Q: What does vdW-DF2 give for Au (gold) [Fm3̄m, no. 225]?
A: The elastic constant C33 is 92.5 GPa, the elastic constant C44 is 6.3 GPa and the elastic constant C66 is 6.3 GPa.
As measured, it has a C44 of 42 GPa (cubic, single crystal, 296.5 K).

Q: What does optB86b-vdW give for CsCl-type thallium iodide [Pm3̄m, no. 221]?
A: The volume is 37 Å3/atom.
As measured, it has a volume of 36.99 Å³/atom (diffraction).

Task: estimate the rVV10 result for VMoO₅ (vanadyl molybdate) [P4/n, no. 85].
Answer: spin moment at the V site 0.52 μB
Measurements on it find an ordered moment of 0.41 μB (for V, 2 K, neutron powder diffraction).

Task: estimate the OFR2 result for 211 MAX phase AlTa₂C.
Answer: bulk modulus 206 GPa
Measurements on it find a bulk modulus of 251 GPa (MAX phase).

Task: estimate the r2SCAN+rVV10, corrected for spin-orbit coupling result for Ag₅CsTe₃ [P4₂/mnm, no. 136].
Answer: ΔHf -0.3 eV atom⁻¹

Q: What does vdW-DF2 give for In₅CoCe [P4/mmm, no. 123]?
A: The volume is 26 Å3/atom.
Experiment gives In5CoCe (P4/mmm) a volume of 22.80 Å³/atom (diffraction).

Task: estimate the revTPSS result for PtAs2 [Pa-3].
Answer: ΔHf -0.5 eV atom⁻¹
In the lab, it shows a formation enthalpy of -176 kJ/mol, or -0.607 eV per atom (give or take 0.051, at 298 K, from decomposition pressures by torsion effusion).

Task: estimate the DFT (PBEsol) result for SnGaKSe₄ [I222, no. 23].
Answer: ΔHf -0.7 eV atom⁻¹

Task: estimate the rev-vdW-DF2 result for Pb₃Zr₅ [P6₃/mcm, no. 193].
Answer: cell length a 8.604 Å and lattice constant c 5.835 Å
As measured, it has a = 8.529, c = 5.864 Å (D8_8).

Task: estimate the r2SCAN+D4 result for CrVO4-type indium vanadate.
Answer: ΔHf -2.3 eV atom⁻¹

Task: estimate the DFT (PBE) result for NaCl-type barium oxide.
Answer: shear modulus (isotropic average) 35.3 GPa, isotropic Young's modulus 90.4 GPa, ν (polycrystalline) 0.282, elastic constant C11 116 GPa, elastic constant C12 46.0 GPa and elastic constant C13 46.0 GPa
Measurements on it find a shear modulus of 36.7 GPa (rock salt, 280 K, adiabatic, Hill average of single-crystal constants, ultrasonic pulse), a Poisson's ratio of 0.297 (rock salt, 298 K, adiabatic, Hill average of single-crystal constants, ultrasonic pulse), a C11 of 126 GPa and a C12 of 48.1 GPa (single crystal, 293 K, ultrasonic).

Task: estimate the LDA, Reuss's bound, as under hydrostatic pressure result for alpha-AgGaO2 [R-3m].
Answer: bulk modulus 169 GPa
As measured, it has a bulk modulus of 172 GPa (delafossite, powder, high-pressure X-ray diffraction).

Q: What does r2SCANh give for RbBO₂ (rubidium metaborate) [R3̄c, no. 167]?
A: The calculated Eg is 5.4 eV.

Q: What does PBE0 give for Nb₂Cs₃AsSe₁₁ [Cc, no. 9] (geometry optimized at the r²SCAN+rVV10 level)?
A: The calculated Eg is 2.6 eV.

Task: estimate the PBE+D3 result for CaTi2O4-type magnesium chromite.
Answer: cell length a 2.807 Å, lattice parameter b 9.546 Å and lattice constant c 9.701 Å
Measurements on MgCr2O4 (Cmcm) find a = 2.851, b = 9.489, c = 9.679 Å (powder, X-ray diffraction, on the paper's own axes).

Task: estimate the vdW-DF3-opt2 result for NaBO₂ (sodium metaborate) [R3̄c, no. 167].
Answer: volume 11 Å3/atom
In experiments on it, the volume is 11.08 Å³/atom (diffraction).